Simulation summary

compound & symmetry & case & functional & remark & result & expt. \\
\hline
Ruddlesden-Popper MnSr$_2$O$_4$ & - & [110] axis strained uniaxially by +1% & r²SCAN & - & hole mass (harmonic mean over directions) 2.310 m_e; largest spin moment on one atom 2.739 μB; energy relative to the unstrained cell 0.825 meV/atom; uniaxial stress, positive in tension 2.312 GPa & unstrained MnSr2O4 (K2NiF4 type, I4/mmm): ordered moment 2.42 μB (for Mn, along c, neutron diffraction) \\
delafossite CoPdO$_2$ & R$\bar{3}$m, rhombohedral & under an applied pressure of 3 GPa & PBE & - & density of states within about 0.2 eV of the Fermi level 0.191 states/eV per atom; mean Fermi velocity 4.474 10⁵ m/s & - \\
hexagonal tungsten disilicide & P6$_2$22, hexagonal & - & PBE & - & energy of formation -0.26 eV per atom & WSi2 (C11 tetragonal, I4/mmm): formation enthalpy -22 kcal/mol \\
chalcopyrite magnesium silicon nitride & - & - & PBEsol & - & hole mass (harmonic mean over directions) 1.423 m_e & - \\
NbTaLi$_2$O$_6$ & R$\bar{3}$, rhombohedral & - & mBJ & - & mean electron mass 0.80 electron masses & - \\
Al$_2$LuLaO$_6$ & I$\bar{4}$2m, tetragonal & - & r²SCAN+D3(BJ) & - & mean electron mass 0.71 electron masses & - \\
K2CuSbCl6 & Fm-3m & - & HSE03 & - & calculated band gap 1.39 eV & - \\
PbBaF$_4$ & P4/nmm, tetragonal & - & rev-vdW-DF2 & - & energy of formation -3.17 eV per atom & - \\
NbHf$_2$TiSi$_4$ & Pmmm, orthorhombic & - & PBE & - & density of states within about 0.2 eV of the Fermi level 0.511 states/eV per atom & - \\
palladium diphosphide & C2/c, monoclinic & +1.5% equibiaxial strain in (001), other strain components zero & PBEsol & - & lowest optical phonon at the zone centre (negative if imaginary) 117.9 cm⁻¹ & - \\
Bi$_3$SbSe$_6$ & - & nanosheet & HSE06+D3(BJ) & doubtful & ionization potential 6.05 eV & - \\
SnGe & F-43m & +0.75% shear strain between [110] and [001] & PBE & - & mean distance to the nearest neighbour 2.684 Å; shortest distance from Ge to its first shell of neighbours 2.684 Å; longest distance from Ge to its first shell of neighbours 2.690 Å & - \\
Sn$_2$TiGeO$_8$ & Cmm2, orthorhombic & - & TASK & - & hole mass (harmonic mean over directions) 1.432 m_e & - \\
Ca$_2$ScTaO$_6$ (calcium scandium tantalum oxide) & No. 25 & - & HSE06 & - & calculated smallest direct gap 4.583 eV & - \\
Ni$_2$EuGeSb & P4/nmm, tetragonal & - & PBE+U & - & lattice constant a 4.395 Å; lattice constant c 9.844 Å & - \\
NbSiC$_2$ & P$\bar{4}$m2, tetragonal & - & PBE & without LO-TO splitting & top optical phonon 686 cm⁻¹ & - \\
SnCs$_2$GeBr$_6$ & P4/mmm, tetragonal & - & PET-MAD-S 1.6 (machine-learned potential) & - & elastic constant C44 8.09 GPa; Poisson's ratio (Hill average) 0.280; longitudinal speed of sound in a polycrystal 2.981 km/s; transverse speed of sound in a polycrystal 1.649 km/s; elastic Debye temperature 164.3 K & - \\
SnSi$_2$O$_6$ & C222, orthorhombic & [010] axis strained uniaxially by +2.4% & PBEsol & - & volume 16.4 Å³ per atom & - \\
Sn3SiO8 & R-3 & - & PBEsol & - & lowest optical phonon at the zone centre (negative if imaginary) 89.40 cm⁻¹ & - \\
HfSi$_3$C$_2$Ge$_2$ & P3m1, trigonal & - & PBE & - & density 5.888 g/cm³; mean distance to the nearest neighbour 2.119 Å; lattice constant a 3.219 Å; lattice constant c 13.57 Å; mean distance from the Hf site to its first shell of neighbours 2.225 Å & - \\
GaAl3N4 & P-4m2 & -3.6% biaxial strain in the (110) plane & HSE06@PBE & - & calculated smallest direct gap 4.477 eV & GaAl3N4 (alloy, P63mc): band gap 5.2 eV (film, doped, 295 K, photoluminescence) \\
Sn$_2$ZrHfSe$_8$ & - & nanosheet & PBE & - & calculated band gap 0.00 eV & - \\
AlInScN$_3$ & P3m1, trigonal & ε = -4.5% along [1$\bar{1}$00], all other strain components zero & MS2 & - & calculated band gap 1.82 eV & - \\
Ti$_2$LaKO$_6$ & Fm$\bar{3}$m, cubic & - & PET-MAD-S 1.6 (machine-learned potential) & - & volume 11.8 Å³ per atom & - \\
Sn$_2$CuAu & P3m1, trigonal & ε = +2% along [0001], all other strain components zero & LDA & doubtful & energy relative to the unstrained cell 4.568 meV/atom & - \\
GaIn$_3$S$_4$ & - & nanosheet, in-plane strain: -1%, biaxial & PBE & - & calculated smallest direct gap 2.322 eV & - \\
Li$_2$ClI & P4mm, tetragonal & - & MACE-MPA-0+D3(BJ) (machine-learned potential) & - & volume 22.7 Å³ per atom & - \\
Mg$_8$S$_4$Se$_3$Te & P3m1, trigonal & - & PBE & - & hole mass (harmonic mean over directions) 0.474 m_e & - \\
B-niobium pentoxide & - & [010] axis strained uniaxially by +1.6% & PBEsol & - & hole mass (harmonic mean over directions) 2.719 m_e; energy relative to the unstrained cell 1.406 meV/atom; uniaxial stress, positive in tension 2.343 GPa & - \\
Ti$_2$TaC$_3$ & Immm, orthorhombic & [001], [100] shear strain component = +4.5% & vdW-DF & - & density of states within about 0.2 eV of the Fermi level 0.277 states/eV per atom & - \\
GaInSe$_2$ & P$\bar{3}$m1, trigonal & - & PBE+D3(BJ) & - & hole mass (harmonic mean over directions) 0.135 m_e & - \\
HfZrGe2O8 & I-4 & -4.5% biaxial strain in the (001) plane & PBE & doubtful & energy relative to the unstrained cell 66.36 meV/atom & - \\